Relaxed structures from a DFT study of Rh on Zn's site in ZnO (P63mc)

They can include metastable forms and reference structures, such as a clean host or a free molecule. Learned potentials proposed many of the starting structures, and made any amorphous part.

A periodic cell (O36RhZn35, charge +1, atomic moments summing to 1.9 μB), relaxed in r2SCAN with forces of up to 0.19 eV/Å left:
72
Lattice="9.7064 0 0 4.8532 8.406 0 0 0 10.4233" pbc="T T T"
Zn 3.293 1.895 0.037
Zn 6.405 1.899 0.039
Zn 8.019 4.724 0.041
Zn 11.376 4.717 0.039
Zn 6.472 7.394 0.039
Zn 12.933 7.403 0.039
O 9.706 1.877 1.8
O 3.243 1.879 1.999
O 6.445 1.876 2.001
O 4.842 4.667 1.953
O 8.056 4.679 2.002
O 11.337 4.68 2
O 6.456 7.446 2
O 9.698 7.471 1.953
O 12.935 7.454 2
Zn 1.616 0.924 2.491
Zn 8.079 0.933 2.493
Zn 9.697 3.751 2.496
Zn 4.841 0.913 2.619
Zn 3.242 3.742 2.622
Zn 6.439 3.739 2.619
Zn 4.837 6.513 2.62
Zn 8.095 6.548 2.62
Zn 11.299 6.547 2.619
O 1.622 0.94 4.526
O 8.104 0.948 4.528
O 9.708 3.755 4.53
O 4.861 0.932 4.585
O 3.241 3.742 4.587
O 6.468 3.744 4.585
O 4.857 6.537 4.586
O 8.099 6.552 4.585
O 11.325 6.553 4.586
Zn 9.72 1.889 4.855
Zn 3.251 1.876 5.186
Zn 6.474 1.878 5.185
Zn 4.855 4.674 5.226
Zn 8.079 4.686 5.186
Zn 11.341 4.687 5.187
Zn 6.476 7.471 5.185
Zn 9.713 7.479 5.222
Zn 12.952 7.477 5.186
O 3.227 1.868 7.159
O 6.473 1.872 7.158
O 4.841 4.665 7.196
O 8.074 4.668 7.159
O 11.32 4.67 7.159
O 6.458 7.468 7.158
O 9.702 7.472 7.191
O 12.944 7.478 7.158
Zn 1.702 0.875 7.832
Zn 4.85 0.939 7.791
Zn 7.999 0.886 7.838
Zn 3.22 3.729 7.805
Zn 6.461 3.733 7.804
Zn 9.696 3.849 7.829
Zn 4.844 6.534 7.801
Zn 8.078 6.537 7.794
Zn 11.325 6.54 7.793
O 9.71 1.877 7.988
O 1.758 0.841 9.85
O 7.932 0.846 9.85
O 4.849 0.94 9.766
O 3.223 3.733 9.782
O 6.468 3.736 9.782
O 9.695 3.917 9.849
O 4.847 6.538 9.779
O 8.088 6.546 9.765
O 11.322 6.541 9.767
Rh 9.701 1.876 10.101
Zn 4.845 4.668 10.405
Zn 9.706 7.478 10.399

A periodic cell (O36RhZn35, net moment 3 μB), relaxed in DD-RSH-CAM:
72
Lattice="9.7064 0 0 4.8532 8.406 0 0 0 10.4233" pbc="T T T"
Rh 9.718 1.872 0.001
Zn 12.94 7.454 -0.001
O 3.237 1.864 1.98
O 6.475 1.865 1.979
O 4.856 4.668 1.972
O 8.093 4.668 1.979
O 11.325 4.668 1.979
O 6.474 7.472 1.979
O 9.709 7.47 1.97
O 12.944 7.473 1.98
O 9.71 1.867 2.138
Zn 1.64 0.92 2.641
Zn 4.856 0.928 2.599
Zn 8.072 0.921 2.64
Zn 3.238 3.734 2.598
Zn 6.472 3.734 2.599
Zn 9.709 3.757 2.641
Zn 4.855 6.535 2.6
Zn 8.094 6.537 2.598
Zn 11.323 6.538 2.599
O 1.633 0.929 4.617
O 4.859 0.933 4.575
O 8.085 0.93 4.616
O 3.244 3.739 4.575
O 6.472 3.739 4.576
O 9.712 3.748 4.617
O 4.859 6.535 4.576
O 8.097 6.54 4.574
O 11.328 6.541 4.575
Zn 3.252 1.875 5.206
Zn 6.467 1.875 5.207
Zn 9.713 1.869 5.204
Zn 4.859 4.671 5.21
Zn 8.084 4.678 5.206
Zn 11.34 4.678 5.206
Zn 6.477 7.461 5.206
Zn 9.712 7.473 5.206
Zn 12.948 7.462 5.207
O 3.253 1.877 7.178
O 6.465 1.876 7.179
O 9.712 1.868 7.201
O 4.857 4.67 7.19
O 8.08 4.676 7.178
O 11.342 4.677 7.178
O 6.474 7.457 7.178
O 9.711 7.472 7.185
O 12.948 7.458 7.179
Zn 1.64 0.923 7.773
Zn 4.858 0.933 7.814
Zn 8.077 0.924 7.776
Zn 3.24 3.736 7.815
Zn 6.474 3.736 7.814
Zn 9.711 3.756 7.773
Zn 4.857 6.537 7.814
Zn 8.093 6.537 7.815
Zn 11.327 6.538 7.814
O 1.739 0.872 9.739
O 7.987 0.873 9.742
O 9.715 3.869 9.739
O 4.863 0.933 9.79
O 3.244 3.739 9.798
O 6.479 3.739 9.797
O 4.862 6.54 9.797
O 8.1 6.542 9.789
O 11.329 6.543 9.79
Zn 3.268 1.872 10.422
Zn 6.457 1.873 10.422
Zn 4.862 4.673 10.417
Zn 8.084 4.692 10.422
Zn 11.345 4.694 10.422
Zn 6.49 7.453 10.422
Zn 9.714 7.474 10.41

A periodic cell (O36RhZn35, charge -1, net moment 2 μB), relaxed in DD-RSH-CAM:
72
Lattice="9.7064 0 0 4.8532 8.406 0 0 0 10.4233" pbc="T T T"
Zn 3.266 1.871 0.001
Zn 6.451 1.874 0.003
Zn 8.077 4.692 0.003
Zn 11.343 4.691 0.003
Zn 6.489 7.448 0
Zn 12.936 7.451 0.003
O 3.239 1.866 1.98
O 6.476 1.867 1.981
O 4.861 4.67 1.972
O 8.096 4.672 1.982
O 11.329 4.668 1.981
O 6.478 7.476 1.979
O 9.714 7.471 1.969
O 12.949 7.474 1.981
O 9.707 1.87 2.123
Zn 1.637 0.926 2.635
Zn 4.857 0.929 2.6
Zn 8.074 0.924 2.639
Zn 3.244 3.735 2.599
Zn 6.476 3.736 2.6
Zn 9.711 3.757 2.639
Zn 4.861 6.535 2.599
Zn 8.098 6.542 2.6
Zn 11.328 6.538 2.6
O 1.629 0.931 4.613
O 4.859 0.93 4.576
O 8.087 0.93 4.616
O 3.247 3.739 4.576
O 6.474 3.738 4.578
O 9.713 3.744 4.616
O 4.859 6.533 4.577
O 8.099 6.541 4.576
O 11.328 6.539 4.576
Zn 3.252 1.875 5.203
Zn 6.467 1.875 5.205
Zn 9.713 1.869 5.213
Zn 4.86 4.671 5.212
Zn 8.086 4.677 5.204
Zn 11.342 4.676 5.205
Zn 6.478 7.462 5.202
Zn 9.714 7.473 5.209
Zn 12.949 7.46 5.205
O 3.252 1.878 7.176
O 6.464 1.878 7.177
O 9.713 1.867 7.21
O 4.858 4.671 7.192
O 8.08 4.677 7.177
O 11.341 4.676 7.178
O 6.475 7.459 7.175
O 9.712 7.473 7.188
O 12.948 7.459 7.178
Zn 1.644 0.922 7.775
Zn 4.857 0.935 7.814
Zn 8.073 0.924 7.773
Zn 3.241 3.737 7.815
Zn 6.474 3.737 7.815
Zn 9.71 3.759 7.773
Zn 4.858 6.538 7.815
Zn 8.093 6.538 7.813
Zn 11.328 6.538 7.814
O 1.74 0.867 9.74
O 7.979 0.871 9.741
O 9.709 3.87 9.74
O 4.86 0.932 9.789
O 3.238 3.737 9.797
O 6.474 3.738 9.798
O 4.857 6.541 9.797
O 8.1 6.54 9.788
O 11.326 6.54 9.79
Rh 9.716 1.865 10.404
Zn 4.856 4.672 10.417
Zn 9.713 7.473 10.411

A periodic cell (O36RhZn35, charge +1, net moment 4 μB), relaxed in DD-RSH-CAM with forces of up to 0.20 eV/Å left:
72
Lattice="9.7064 0 0 4.8532 8.406 0 0 0 10.4233" pbc="T T T"
Zn 3.296 1.898 0.013
Zn 6.42 1.894 0.016
Zn 8.077 4.702 0.001
Zn 11.38 4.703 0.013
Zn 6.496 7.441 0.001
Zn 12.939 7.412 0.015
Zn 9.716 7.476 0
O 3.226 1.867 1.979
O 6.468 1.866 1.981
O 9.689 1.854 2.017
O 4.859 4.671 1.967
O 8.097 4.663 1.968
O 11.32 4.658 1.978
O 6.473 7.478 1.968
O 9.708 7.47 1.974
O 12.941 7.466 1.98
Zn 1.647 0.91 2.644
Zn 4.847 0.926 2.611
Zn 3.246 3.739 2.607
Zn 6.47 3.738 2.608
Zn 9.703 3.767 2.644
Zn 4.857 6.532 2.608
Zn 8.093 6.537 2.602
Zn 11.316 6.531 2.61
Zn 8.034 0.899 2.654
O 1.62 0.937 4.605
O 4.858 0.935 4.581
O 8.09 0.932 4.61
O 3.246 3.74 4.578
O 6.477 3.738 4.581
O 9.712 3.733 4.605
O 4.86 6.54 4.58
O 8.095 6.539 4.574
O 11.329 6.538 4.581
Zn 3.251 1.879 5.202
Zn 6.464 1.877 5.211
Zn 9.708 1.866 5.221
Zn 4.862 4.673 5.208
Zn 8.086 4.678 5.204
Zn 11.342 4.675 5.202
Zn 6.478 7.462 5.205
Zn 9.712 7.473 5.203
Zn 12.948 7.459 5.211
O 3.249 1.877 7.183
O 6.471 1.872 7.194
O 9.705 1.864 7.223
O 4.863 4.673 7.189
O 8.09 4.674 7.185
O 11.34 4.673 7.183
O 6.478 7.466 7.185
O 9.713 7.473 7.183
O 12.947 7.466 7.194
Zn 1.645 0.925 7.74
Zn 9.715 3.759 7.74
Zn 4.855 0.93 7.803
Zn 8.069 0.92 7.761
Zn 3.249 3.741 7.807
Zn 6.474 3.74 7.806
Zn 4.861 6.535 7.806
Zn 8.099 6.54 7.8
Zn 11.324 6.537 7.803
O 1.683 0.941 9.76
O 4.858 0.931 9.787
O 8.03 0.899 9.805
O 3.255 3.746 9.794
O 6.493 3.739 9.793
O 9.745 3.783 9.759
O 8.104 6.544 9.784
O 11.325 6.54 9.787
O 4.869 6.554 9.793
Rh 9.699 1.858 10.397
Zn 4.875 4.682 10.416

A periodic cell (O36RhZn35, charge -1), relaxed in DD-RSH-CAM with forces of up to 0.21 eV/Å left:
72
Lattice="9.7064 0 0 4.8532 8.406 0 0 0 10.4233" pbc="T T T"
Zn 3.213 1.899 0.037
Rh 10.337 1.897 0.042
Zn 8.067 4.622 0.048
Zn 11.345 4.605 0.035
O 6.461 1.904 1.985
O 9.675 2 2.019
O 4.851 4.697 1.984
O 8.054 4.719 2.021
O 11.341 4.72 2.023
O 6.462 7.515 1.98
O 9.706 7.487 1.977
O 12.941 7.499 1.979
O 3.283 1.895 2.05
Zn 8.101 0.982 2.527
Zn 4.88 0.939 2.608
Zn 1.599 1.014 2.56
Zn 3.235 3.765 2.623
Zn 6.457 3.753 2.622
Zn 9.698 3.828 2.62
Zn 4.843 6.566 2.585
Zn 8.084 6.584 2.608
Zn 11.329 6.581 2.613
O 8.088 0.951 4.543
O 4.865 0.931 4.588
O 1.611 0.955 4.563
O 3.229 3.767 4.603
O 6.467 3.753 4.601
O 9.701 3.775 4.604
O 4.841 6.548 4.559
O 8.096 6.552 4.585
O 11.313 6.556 4.599
Zn 3.246 1.883 5.163
Zn 6.478 1.875 5.205
Zn 9.692 1.895 5.178
Zn 4.851 4.692 5.216
Zn 8.084 4.689 5.235
Zn 11.316 4.692 5.239
Zn 6.463 7.48 5.152
Zn 9.703 7.485 5.242
Zn 12.938 7.498 5.191
O 3.244 1.869 7.134
O 6.463 7.405 7.115
O 6.451 1.864 7.168
O 9.694 1.855 7.153
O 8.091 4.646 7.21
O 11.294 4.648 7.217
O 4.851 4.66 7.183
O 12.93 7.443 7.158
O 9.694 7.465 7.218
Zn 1.621 0.886 7.669
Zn 8.076 0.917 7.84
Zn 3.229 3.72 7.804
Zn 6.462 3.717 7.824
Zn 4.84 6.53 7.807
Zn 8.073 6.522 7.84
Zn 11.321 6.524 7.85
Zn 4.837 0.939 7.851
Zn 9.686 3.69 7.893
O 1.912 0.646 9.56
O 7.881 0.812 9.719
O 4.819 0.94 9.821
O 6.459 3.731 9.799
O 3.281 3.757 9.767
O 4.844 6.513 9.783
O 8.115 6.467 9.809
O 11.307 6.472 9.816
O 9.672 3.756 9.883
Zn 6.469 1.851 10.412
Zn 4.861 4.664 10.421
Zn 6.48 7.362 10.42
Zn 9.71 7.466 10.402
Zn 12.927 7.47 10.401

A periodic cell (O36RhZn35, charge -1, net moment 2 μB), relaxed in DD-RSH-CAM:
72
Lattice="9.7064 0 0 4.8532 8.406 0 0 0 10.4233" pbc="T T T"
Rh 10.033 1.8 0.038
Zn 3.221 1.89 0.019
Zn 6.46 1.881 0.005
Zn 8.089 4.642 0.005
Zn 11.305 4.629 0.006
O 3.253 1.878 2.008
O 6.456 1.886 1.993
O 4.851 4.683 1.978
O 8.082 4.682 1.992
O 11.324 4.691 1.998
O 6.473 7.478 1.981
O 9.708 7.477 1.967
O 12.937 7.478 1.985
O 9.679 1.89 2.228
Zn 4.858 0.93 2.596
Zn 8.061 0.936 2.615
Zn 1.619 0.953 2.602
Zn 3.23 3.75 2.595
Zn 6.466 3.746 2.603
Zn 9.707 3.765 2.625
Zn 8.097 6.55 2.592
Zn 4.847 6.551 2.59
Zn 11.321 6.553 2.598
O 1.637 0.931 4.603
O 4.862 0.933 4.577
O 8.068 0.931 4.61
O 3.239 3.756 4.575
O 6.468 3.75 4.583
O 9.71 3.768 4.617
O 4.849 6.542 4.57
O 8.103 6.545 4.571
O 11.321 6.551 4.582
Zn 3.254 1.884 5.18
Zn 6.465 1.881 5.215
Zn 9.703 1.876 5.163
Zn 4.854 4.682 5.215
Zn 8.085 4.684 5.213
Zn 11.332 4.688 5.215
Zn 6.477 7.463 5.18
Zn 9.711 7.482 5.226
Zn 12.94 7.476 5.214
O 3.263 1.886 7.144
O 6.473 7.424 7.143
O 6.453 1.88 7.177
O 9.711 1.853 7.155
O 4.851 4.675 7.189
O 8.073 4.67 7.178
O 11.331 4.676 7.183
O 9.707 7.476 7.204
O 12.941 7.459 7.18
Zn 1.645 0.908 7.705
Zn 8.083 0.94 7.822
Zn 3.231 3.733 7.812
Zn 6.467 3.733 7.824
Zn 9.701 3.724 7.8
Zn 4.849 6.544 7.819
Zn 8.088 6.529 7.832
Zn 11.329 6.536 7.846
Zn 4.849 0.945 7.851
O 1.924 0.729 9.61
O 7.911 0.87 9.734
O 9.685 3.858 9.73
O 4.846 0.948 9.816
O 3.246 3.749 9.785
O 6.45 3.751 9.801
O 4.848 6.541 9.799
O 8.115 6.498 9.799
O 11.325 6.51 9.813
Zn 4.842 4.679 10.419
Zn 6.499 7.412 10.419
Zn 9.716 7.479 10.396
Zn 12.93 7.497 10.415

A periodic cell (O36RhZn35, charge +1, net moment 4 μB), relaxed in HSE06 with forces of up to 0.12 eV/Å left:
72
Lattice="9.7064 0 0 4.8532 8.406 0 0 0 10.4233" pbc="T T T"
Zn 3.297 1.899 0.014
Zn 6.421 1.895 0.016
Zn 8.078 4.703 0.002
Zn 11.381 4.704 0.013
Zn 6.497 7.442 0.001
Zn 12.94 7.413 0.016
Zn 9.718 7.477 0
O 3.225 1.866 1.978
O 6.467 1.865 1.98
O 9.688 1.853 2.016
O 4.858 4.67 1.966
O 8.096 4.662 1.967
O 11.319 4.657 1.977
O 6.471 7.477 1.967
O 9.707 7.469 1.973
O 12.94 7.465 1.979
Zn 1.646 0.909 2.645
Zn 4.845 0.926 2.611
Zn 3.244 3.738 2.608
Zn 6.468 3.737 2.609
Zn 9.702 3.766 2.645
Zn 4.855 6.531 2.609
Zn 8.091 6.536 2.603
Zn 11.315 6.53 2.611
Zn 8.033 0.898 2.655
O 1.621 0.938 4.605
O 4.859 0.936 4.581
O 8.091 0.933 4.609
O 3.247 3.741 4.578
O 6.478 3.739 4.58
O 9.713 3.733 4.604
O 4.861 6.541 4.58
O 8.096 6.54 4.574
O 11.33 6.539 4.581
Zn 3.252 1.88 5.203
Zn 6.466 1.878 5.212
Zn 9.709 1.867 5.221
Zn 4.863 4.675 5.208
Zn 8.087 4.679 5.205
Zn 11.344 4.676 5.203
Zn 6.48 7.463 5.205
Zn 9.713 7.474 5.204
Zn 12.949 7.46 5.212
O 3.248 1.876 7.182
O 6.47 1.871 7.193
O 9.704 1.863 7.223
O 4.862 4.672 7.188
O 8.089 4.673 7.184
O 11.339 4.672 7.182
O 6.477 7.465 7.185
O 9.711 7.472 7.182
O 12.946 7.465 7.193
Zn 1.644 0.924 7.741
Zn 9.714 3.758 7.741
Zn 4.854 0.929 7.804
Zn 8.068 0.919 7.762
Zn 3.248 3.74 7.808
Zn 6.473 3.739 7.807
Zn 4.859 6.534 7.807
Zn 8.098 6.539 7.801
Zn 11.322 6.536 7.804
O 1.683 0.941 9.759
O 4.859 0.932 9.787
O 8.031 0.9 9.804
O 3.256 3.747 9.794
O 6.494 3.74 9.793
O 9.746 3.784 9.758
O 8.105 6.545 9.784
O 11.326 6.541 9.787
O 4.87 6.555 9.793
Rh 9.7 1.859 10.398
Zn 4.877 4.683 10.416

A periodic cell (O36RhZn35, charge +3), relaxed in r2SCAN with forces of up to 0.26 eV/Å left:
72
Lattice="9.7064 0 0 4.8532 8.406 0 0 0 10.4233" pbc="T T T"
Zn 7.99 4.735 0.049
Zn 6.476 7.362 0.05
Zn 3.34 1.93 0.051
Zn 6.364 1.923 0.051
Zn 11.426 4.731 0.05
Zn 12.932 7.359 0.05
O 9.693 1.87 1.754
O 4.847 4.675 1.938
O 3.245 1.88 1.984
O 6.449 1.879 1.985
O 8.067 4.677 1.982
O 11.335 4.678 1.983
O 6.464 7.46 1.983
O 9.7 7.471 1.953
O 12.936 7.458 1.984
Zn 1.627 0.929 2.523
Zn 8.06 0.924 2.531
Zn 9.7 3.758 2.523
Zn 4.845 0.91 2.634
Zn 3.248 3.748 2.63
Zn 6.442 3.748 2.628
Zn 4.846 6.52 2.629
Zn 8.098 6.547 2.634
Zn 11.298 6.548 2.633
O 1.619 0.938 4.54
O 8.088 0.941 4.546
O 9.704 3.756 4.54
O 4.852 0.928 4.59
O 3.239 3.741 4.587
O 6.467 3.743 4.585
O 4.854 6.54 4.586
O 8.092 6.548 4.591
O 11.32 6.548 4.59
Zn 9.708 1.885 4.832
Zn 3.251 1.88 5.184
Zn 6.454 1.882 5.181
Zn 4.854 4.675 5.213
Zn 8.07 4.686 5.185
Zn 11.343 4.686 5.185
Zn 6.471 7.463 5.187
Zn 9.707 7.474 5.216
Zn 12.944 7.462 5.183
O 3.222 1.871 7.173
O 6.465 1.873 7.17
O 4.848 4.672 7.19
O 8.082 4.663 7.176
O 11.318 4.661 7.174
O 6.459 7.481 7.177
O 9.702 7.47 7.193
O 12.943 7.474 7.172
Zn 7.998 0.888 7.744
Zn 1.686 0.894 7.755
Zn 4.845 0.93 7.768
Zn 3.238 3.739 7.78
Zn 6.458 3.738 7.78
Zn 9.699 3.824 7.753
Zn 4.848 6.532 7.78
Zn 8.083 6.54 7.772
Zn 11.318 6.537 7.769
O 9.69 1.864 8.026
O 4.849 0.934 9.765
O 3.227 3.734 9.77
O 6.487 3.727 9.77
O 8.09 6.542 9.762
O 11.32 6.537 9.764
O 4.851 6.564 9.771
O 8.065 0.93 9.912
O 1.628 0.96 9.92
O 9.724 3.731 9.913
Rh 9.696 1.861 10.114
Zn 4.858 4.678 10.398
Zn 9.702 7.471 10.417

A periodic cell (O36RhZn35, charge +2, atomic moments summing to 1 μB), relaxed in r2SCAN with forces of up to 0.12 eV/Å left:
72
Lattice="9.7064 0 0 4.8532 8.406 0 0 0 10.4233" pbc="T T T"
Zn 8.061 4.7 0.032
Zn 11.425 4.697 0.045
Zn 6.509 7.448 0.027
Zn 12.907 7.384 0.044
Zn 6.34 1.948 0.055
Zn 3.353 1.972 0.058
O 9.67 1.829 1.753
O 4.863 4.697 1.946
O 3.245 1.9 2.002
O 6.434 1.894 2
O 8.089 4.675 1.98
O 11.334 4.66 1.99
O 12.924 7.448 1.991
O 6.476 7.474 1.978
O 9.701 7.474 1.956
Zn 1.621 0.946 2.51
Zn 8.04 0.917 2.526
Zn 9.704 3.717 2.507
Zn 4.835 0.915 2.628
Zn 3.269 3.77 2.628
Zn 6.46 3.766 2.622
Zn 4.856 6.546 2.62
Zn 8.096 6.544 2.622
Zn 11.291 6.527 2.624
O 1.614 0.938 4.534
O 8.068 0.924 4.546
O 9.701 3.722 4.532
O 4.845 0.928 4.588
O 3.245 3.75 4.59
O 6.475 3.751 4.586
O 8.092 6.54 4.588
O 11.31 6.528 4.587
O 4.86 6.551 4.584
Zn 9.69 1.85 4.858
Zn 3.241 1.883 5.177
Zn 6.445 1.887 5.179
Zn 4.861 4.685 5.211
Zn 8.09 4.678 5.195
Zn 11.326 4.662 5.185
Zn 12.934 7.446 5.183
Zn 6.479 7.47 5.194
Zn 9.707 7.474 5.209
O 3.223 1.885 7.157
O 6.446 1.881 7.158
O 8.104 4.649 7.182
O 11.303 4.635 7.169
O 4.858 4.69 7.187
O 12.922 7.449 7.166
O 6.471 7.488 7.18
O 9.697 7.471 7.185
Zn 1.706 0.904 7.808
Zn 4.833 0.933 7.776
Zn 7.941 0.856 7.792
Zn 3.246 3.75 7.784
Zn 6.462 3.742 7.792
Zn 9.704 3.769 7.807
Zn 8.086 6.528 7.782
Zn 11.297 6.51 7.774
Zn 4.85 6.552 7.795
O 9.661 1.8 8.015
O 4.837 0.936 9.762
O 3.282 3.779 9.766
O 6.492 3.757 9.775
O 8.097 6.531 9.767
O 11.309 6.513 9.764
O 4.864 6.622 9.779
O 7.912 0.903 9.874
O 1.725 1.021 9.889
O 9.775 3.7 9.899
Rh 9.645 1.782 10.095
Zn 4.89 4.739 10.402
Zn 9.707 7.478 10.412
